{"formula": "HfV2O7", "sg": "Pa-3", "xc": "HSE", "mean atomic volume [Å3/atom]": 17.4, "observed": "volume = 16.77 Å³/atom (diffraction)"}
{"formula": "Zr₃Ni₄As₄ (zirconium nickel arsenide)", "sg": "#71", "xc": "r²SCAN", "mean atomic volume [Å3/atom]": 15.2}
{"formula": "intermetallic MnIr₂", "sg": "#139", "xc": "r2SCAN+rVV10", "mean atomic volume [Å3/atom]": 13.7}
{"formula": "KTlSiSe3", "sg": "C2/m", "xc": "r2SCAN+rVV10", "mean atomic volume [Å3/atom]": 29.5}
{"formula": "intermetallic Zr₂Co", "sg": "#140", "xc": "r²SCAN", "mean atomic volume [Å3/atom]": 18.6, "observed": "volume = 18.62 Å³/atom (diffraction)"}
{"formula": "Mg3ZnS4", "sg": "P-43m", "xc": "r2SCAN+rVV10", "mean atomic volume [Å3/atom]": 21.7}
{"formula": "ScHfSbO₆", "sg": "#149", "xc": "r²SCAN", "mean atomic volume [Å3/atom]": 12.1}
{"formula": "BiTh₃Te₂ (bismuth thorium telluride)", "sg": "#123", "xc": "r2SCAN+rVV10", "mean atomic volume [Å3/atom]": 29.0}
{"formula": "germanium diselenide", "sg": "#72", "xc": "HSE06+D3", "mean atomic volume [Å3/atom]": 27.4}
{"formula": "CaGaP", "sg": "Cmcm", "xc": "r²SCAN", "mean atomic volume [Å3/atom]": 22.0}
{"formula": "LuTiO₃F", "sg": "#12", "case": "spin polarization neglected", "xc": "r²SCAN", "mean atomic volume [Å3/atom]": 13.1}
{"formula": "brookite TiO2", "sg": "Pbca", "xc": "r²SCAN", "mean atomic volume [Å3/atom]": 10.7, "observed": "volume = 10.72 Å³/atom (diffraction)"}
{"formula": "lead(IV) sulfide", "sg": "#227", "xc": "r²SCAN", "mean atomic volume [Å3/atom]": 26.4}
{"formula": "Pt₃Se₄ (platinum selenide)", "sg": "#12", "xc": "r2SCAN+D4", "mean atomic volume [Å3/atom]": 20.7}
{"formula": "ZnBeO₂ (zinc beryllium oxide)", "sg": "#33", "xc": "r2SCANh", "mean atomic volume [Å3/atom]": 8.9}
{"formula": "intermetallic Mg₂Hg", "sg": "#62", "xc": "r2SCAN+rVV10", "mean atomic volume [Å3/atom]": 20.5, "observed": "volume = 21.05 Å³/atom (diffraction)"}